DFT results

Q: What does DFT (r2SCAN) give for ordered AlSb₀.₇₅As₀.₂₅ in I4̄2m?
A: The volume per atom is 27.7 Å³/atom.

Task: estimate the DFT (r2SCAN) result for WGe2 in I4/mmm.
Answer: volume per atom 15.1 Å³/atom

Experiment gives Sr2Rh7P6 (P-421m) a volume of 16.77 Å³/atom (diffraction).
Q: What does r2SCAN+rVV10 give for Sr₂Rh₇P₆ in P4̄2₁m?
A: The volume per atom is 16.8 Å³/atom.

In experiments on K2Sn2O3 (R-3m), the volume is 21.28 Å³/atom (diffraction).
Q: What does DFT (r2SCAN) give for rhombohedral K₂Sn₂O₃?
A: The volume per atom is 21.3 Å³/atom.

Task: estimate the DFT (r2SCAN) result for Sc₄NS₃ in Cmmm.
Answer: volume per atom 16.1 Å³/atom

In the lab, Mg2GeO4 (Fd-3m) shows a volume of 10.01 Å³/atom (diffraction).
Q: What does hybrid DFT (HSE06) give for Mg₂GeO₄ in Fd3̄m?
A: The volume per atom is 10.0 Å³/atom.

Experimentally, CdS (F-43m) has a volume of 24.81 Å³/atom (diffraction).
Q: What does HSE06+D3 give for rock-salt CdS in Fm-3m?
A: The volume per atom is 19.4 Å³/atom.

Task: estimate the optB86b-vdW result for N₂O in Pnma.
Answer: volume per atom 15.6 Å³/atom

Task: estimate the DFT (r2SCAN) result for La₃Ti₂N₆ in I4/mmm.
Answer: volume per atom 14.6 Å³/atom

Task: estimate the DFT (r2SCAN) result for Na3OI in Pm-3m.
Answer: volume per atom 20.4 Å³/atom

Experimentally, Ag4HgGe2S7 (Cc) has a volume of 22.32 Å³/atom (diffraction).
Q: What does r2SCAN+rVV10 give for Ag₄HgGe₂S₇ in Cc?
A: The volume per atom is 22.2 Å³/atom.

Q: What does r2SCAN+D4 give for SeF₄ in P2₁2₁2₁?
A: The volume per atom is 15.1 Å³/atom.

Task: estimate the r2SCAN+rVV10 result for Sc2CuSb3 in P21/m (no spin).
Answer: volume per atom 22.6 Å³/atom

Task: estimate the DFT (r2SCAN) result for TiCuSi in Pnma.
Answer: volume per atom 13.6 Å³/atom

Task: estimate the DFT (r2SCAN) result for Li₆UPd₁₂ in R3̄.
Answer: volume per atom 14.9 Å³/atom

In the lab, Ba2NdSbO6 (Fm-3m) shows a volume of 15.59 Å³/atom (diffraction).
Q: What does DFT (r2SCAN) give for Ba₂NdSbO₆ in R3̄?
A: The volume per atom is 15.8 Å³/atom.

Q: What does DFT (r2SCAN) give for Ta₂Mo in I4/mmm?
A: The volume per atom is 17.1 Å³/atom.

Task: estimate the DFT (r2SCAN) result for NaY₂Te₃ in Immm.
Answer: volume per atom 30.2 Å³/atom

Task: estimate the HSE06+D3 result for ZrSnTe₄ in Cmc2₁.
Answer: volume per atom 29.1 Å³/atom

Task: estimate the HSE06+D3 result for Ba12Ga3O5 in Ia-3d.
Answer: volume per atom 32.2 Å³/atom

Q: What does r2SCANh give for YMoF₆ in R3̄?
A: The volume per atom is 18.6 Å³/atom.

Q: What does r2SCAN+U give for Mg₂Ru₃O₈ in C2/m?
A: The volume per atom is 11.5 Å³/atom.

Experiment gives MnFeAs (P-62m) a volume of 13.38 Å³/atom (diffraction).
Task: estimate the DFT (r2SCAN) result for MnFeAs in P6̄2m.
Answer: volume per atom 14.1 Å³/atom

Task: estimate the DFT (r2SCAN) result for PrThCo₄ in R3m.
Answer: volume per atom 16.5 Å³/atom